zincblende CdO, (110)-plane biaxial strain: -1% by PBE → mean atomic volume 16.9 Å³/atom; vs experimental value: unstrained CdO (Fm-3m): volume 12.94 Å³/atom (diffraction)